{"compound": "vanadium telluride (VTe2)", "space_group": "P63mc, no. 186", "system": "pressurized to 2 GPa", "method": "DFT (LDA)", "remark": "doubtful", "net magnetization [Bohr magnetons per atom]": 0.0}
{"compound": "WTiSiC3", "space_group": "P3m1, no. 156", "method": "MS-PBEl", "N(E) within ~0.2 eV of E_F [states/eV per atom]": 0.370}
{"compound": "CdGeAs2", "space_group": "Ama2, no. 40", "method": "MACE-MPA-0 (machine-learned potential)", "remark": "without LO-TO splitting", "highest phonon wavenumber at q = 0 (without LO–TO splitting) [cm⁻¹]": 254, "experiment": "CdGeAs2 (I-42d): highest zone-centre phonon = 273.7 cm⁻¹ (room-temperature micro-Raman)"}
{"compound": "intermetallic CoFe7", "space_group": "Fm-3m, no. 225", "method": "EAM (force field)", "mean atomic volume [Å³ per atom]": 12}
{"compound": "Au2HgSiSe4", "space_group": "Pmn21, no. 31", "method": "DFT-PBEsol", "formation energy from the elements [eV per atom]": -0.1}
{"compound": "Ag2AsOF5", "space_group": "Imm2, no. 44", "system": "(001)-plane biaxial strain: +2%, cell clamped out of plane", "method": "DFT-r2SCAN", "calculated E_g [eV]": 1.8}
{"compound": "Co15AgSn4", "space_group": "P4/mmm", "method": "DFT-PBEsol", "transverse wave speed c_T in a polycrystalline solid [km s⁻¹]": 2.682, "elastic-constant Debye temperature T_D [K]": 387.8}
{"compound": "MgCd2SSe2", "space_group": "Cm, no. 8", "method": "PET-OMat-S+D3(BJ) (machine-learned potential)", "Voigt–Reuss–Hill shear modulus [GPa]": 14.84, "E_VRH [GPa]": 40.69, "Voigt-Reuss-Hill Poisson ratio ν_VRH": 0.370, "polycrystalline longitudinal elastic wave velocity v_l [km s⁻¹]": 3.964, "transverse wave speed c_T in a polycrystalline solid [km s⁻¹]": 1.798, "elastic-constant Debye temperature T_D [K]": 202.5}
{"compound": "ruthenium cobalt silicide (RuCoSi)", "space_group": "P4/nmm, no. 129", "system": "biaxial ε_∥ = +3%, (001) plane", "method": "DFT-PBEsol", "strain along the (001) plane normal [%]": -2.331}
{"compound": "BaSnBi2", "space_group": "Cmcm", "method": "DFT-r2SCAN", "formation energy from the elements [eV per atom]": -0.5}
{"compound": "cesium potassium palladium hydride (Cs3KPd2H4)", "space_group": "Amm2, no. 38", "method": "DFT-PBEsol", "volumetric mass density [g cm⁻³]": 4.443, "average nearest-neighbor distance [Å]": 2.223, "cell parameter a [Å]": 6.129, "b [Å]": 6.140, "c [Å]": 13.00, "avg. NN distance at the K site (5 neighbors) [Å]": 3.072}
{"compound": "indium aluminum arsenide (In2AlAs3)", "space_group": "Cm, no. 8", "method": "PBEsol+D3(BJ)", "remark": "doubtful: it includes the strain energy of another functional's geometry", "formation energy from the elements [eV per atom]": -0.2}
{"compound": "Cs2PbF2Br4", "space_group": "I4/mmm", "system": "on the lattice of Cs2PbF2Cl4", "method": "SCAN", "remark": "doubtful", "directional harmonic mean hole mass ⟨1/m_h*⟩⁻¹ [m_e]": 0.932}
{"compound": "francium thallium manganese fluoride (FrTlMnF5)", "space_group": "Pmmm, no. 47", "method": "DFT-r2SCAN", "directional harmonic mean hole mass ⟨1/m_h*⟩⁻¹ [m_e]": 2.691, "Voigt–Reuss–Hill shear modulus [GPa]": 11.93, "E_VRH [GPa]": 31.00, "maximum site-projected spin moment [μB]": 3.410, "Voigt-Reuss-Hill Poisson ratio ν_VRH": 0.299, "polycrystalline longitudinal elastic wave velocity v_l [km s⁻¹]": 2.681}
{"compound": "intermetallic Ag9Li", "space_group": "Pmmm, no. 47", "system": "at the lattice parameters of Ag9Cu", "method": "DFT (LDA)", "remark": "doubtful: the k-mesh, or the interpolation on it, may be too coarse", "N(E) within ~0.2 eV of E_F [states/eV per atom]": 0.260}
{"compound": "barium cobalt platinum nitride (Ba2CoPtN)", "space_group": "P4/mmm, no. 123", "method": "DFT-r2SCAN", "mean atomic volume [Å³ per atom]": 23}
{"compound": "silver scandium aluminum selenide (AgSc4AlSe8)", "space_group": "P-42m, no. 111", "system": "+2.4% [100] uniaxial strain, lateral dimensions fixed", "method": "SevenNet-l3i5 (machine-learned potential)", "E_strain [meV per atom]": 1.340, "uniaxial stress (tension positive) [GPa]": 0.612}
{"compound": "Li3PSe4", "space_group": "Pmn21, no. 31", "method": "AM05", "mean atomic volume [Å³ per atom]": 24}
{"compound": "MgZr3Ir2NiGa2", "space_group": "Amm2, no. 38", "method": "DFT-r2SCAN", "mean atomic volume [Å³ per atom]": 17}
{"compound": "C7H9N", "space_group": "Fdd2, no. 43", "system": "pressurized to 0.5 GPa", "method": "vdW-DF3-opt2", "mean atomic volume [Å³ per atom]": 8, "experiment": "C7H9N (Fdd2) at ambient pressure: volume = 9.48 Å³/atom (120 K, diffraction)"}
{"compound": "intermetallic Co3Ni3Cu", "space_group": "Cm, no. 8", "method": "DFT-r2SCAN", "net magnetization [Bohr magnetons per atom]": 1.1}
{"compound": "potassium lithium niobium oxide (KLiNb2O6)", "space_group": "Amm2, no. 38", "method": "DFT-PBEsol", "formation energy from the elements [eV per atom]": -2.6}
{"compound": "intermetallic Ag12Al5Ga", "space_group": "P-62m, no. 189", "method": "HISS", "N(E) within ~0.4 eV of E_F [states/eV per atom]": 0.232}
{"compound": "intermetallic MgLaNi2Ga2", "space_group": "P-3m1, no. 164", "system": "biaxial ε_∥ = +2.4%, (0001) plane", "method": "PBEsol+DMFT", "calculated E_g [eV]": 0.0}